Computed values

| Compound | Symmetry | System | Functional | Result | experimental value |
|---|---|---|---|---|---|
| rhombohedral AsPSiZn | R3m, no. 160 | Li incorporated on the Zn sublattice, substitution level 1/7 | rev-vdW-DF2 | unit-cell parameter a 3.835 Å; cell parameter along the c axis 19.27 Å; average distance from the dopant site to its 4 nearest neighbors 2.323 Å; ΔV_atom/V_atom -0.980 % | - |
| orthorhombic Mo₃S₈Ta | Pmm2, no. 25 | - | PBE+D3(BJ) | unit-cell parameter a 3.191 Å; length of lattice vector b 11.94 Å; cell parameter along the c axis 5.530 Å | - |
| tetragonal LaMg₄Si₃ | P4/mmm, no. 123 | Bi incorporated on the Si sublattice (8-fold site), substitution level 1/12 | DFT (PBEsol) | unit-cell parameter a 4.434 Å; cell parameter along the c axis 8.775 Å; average distance from the dopant site to its 8 nearest neighbors 2.907 Å; ΔV_atom/V_atom 2.707 % | - |
| tetragonal C₅PbSi₄ | I4̄, no. 82 | N incorporated on the C sublattice (4-fold site), doped with 20% nitrogen | r2SCAN meta-GGA | unit-cell parameter a 7.123 Å; cell parameter along the c axis 4.514 Å; average distance from the dopant site to its 4 nearest neighbors 1.949 Å; ΔV_atom/V_atom -0.890 % | - |
| triclinic BiSb₃Te₆ | P1, no. 1 | - | r2SCAN+D3(BJ) | unit-cell parameter a 4.305 Å; length of lattice vector b 7.468 Å; cell parameter along the c axis 10.67 Å | - |
| trigonal C₃Nb₂Ta | P3̄m1, no. 164 | - | r2SCAN meta-GGA | unit-cell parameter a 3.167 Å; cell parameter along the c axis 7.751 Å | - |
| monoclinic N₂TiW | Cm, no. 8 | - | DFT (PBE) | unit-cell parameter a 7.489 Å; length of lattice vector b 2.878 Å; cell parameter along the c axis 7.482 Å | - |
| tetragonal ordered Hf₀.₇₅Zr₀.₂₅O₂ | P4̄m2, no. 115 | Ti incorporated on the Zr sublattice, substitution level 1/4 | DFT (PBE) | unit-cell parameter a 3.589 Å; cell parameter along the c axis 10.46 Å; average distance from the dopant site to its 4 nearest neighbors 1.892 Å; ΔV_atom/V_atom -0.636 % | - |
| hexagonal CoSnTh | P6̄2m, no. 189 | In incorporated on the Sn sublattice, substitution level 1/9 | r2SCAN meta-GGA | unit-cell parameter a 7.356 Å; cell parameter along the c axis 4.034 Å; average distance from the dopant site to its 12 nearest neighbors 3.101 Å; ΔV_atom/V_atom -0.028 % | - |
| ε-CW₂ | - | N incorporated on the C sublattice (site 2 of 2), substitution level 1/9 | DFT (PBEsol) | unit-cell parameter a 5.200 Å; cell parameter along the c axis 4.745 Å; average distance from the dopant site to its 6 nearest neighbors 2.115 Å; ΔV_atom/V_atom -0.110 % | - |
| B20-type GeRh | - | - | DFT (PBEsol) | unit-cell parameter a 4.862 Å; density ρ 10.14 g/cc; average nearest-neighbor distance 2.447 Å; shortest interatomic contact 2.447 Å | a = 4.862 Å (FeSi type (B20)); GeRh (orthorhombic, Pnma): density 9.7 g/cm³ |
| epsilon-InSe | P-6m2 | - | PBE+D3(BJ) | unit-cell parameter a 4.024 Å; cell parameter along the c axis 16.56 Å; density ρ 5.543 g/cc; average nearest-neighbor distance 2.655 Å; average interlayer spacing 8.279 Å | a = 4.005, c = 16.64 Å (X-ray diffraction); InSe (phase not stated): density 5.55 g/cm³ |
| triclinic ordered Sn₀.₂₅Ge₀.₃₇₅Si₀.₃₇₅ | P1, no. 1 | Sb incorporated on the Ge sublattice (site 2 of 6), substitution level 1/12 | DFT (PBEsol) | unit-cell parameter a 4.121 Å; length of lattice vector b 7.163 Å; cell parameter along the c axis 13.64 Å; average distance from the dopant site to its 4 nearest neighbors 2.722 Å; ΔV_atom/V_atom 1.698 % | - |
| HfZrO4 | Pmmn | - | DFT (PBE) | unit-cell parameter a 3.605 Å; length of lattice vector b 3.606 Å; cell parameter along the c axis 10.51 Å; density ρ 8.113 g/cc; average nearest-neighbor distance 2.072 Å; shortest interatomic contact 2.067 Å | - |
| InSc3N4 | Pmm2 | Mg substituting for Sc (site 3 of 3), under +2% of biaxial strain in the (001) plane ({10-10} on the underlying hexagonal axes), 1 in 12 | DFT (PBE) | unit-cell parameter a 3.819 Å; length of lattice vector b 4.669 Å; cell parameter along the c axis 6.333 Å; average distance from the dopant site to its 5 nearest neighbors 2.239 Å; ΔV_atom/V_atom -0.280 % | - |
| trigonal AsCl₅Mg₄ | P31m, no. 157 | S incorporated on the Cl sublattice (site 2 of 2), substitution level 1/15 | DFT (PBEsol) | unit-cell parameter a 7.470 Å; cell parameter along the c axis 5.187 Å; average distance from the dopant site to its 3 nearest neighbors 2.392 Å; ΔV_atom/V_atom 0.716 % | - |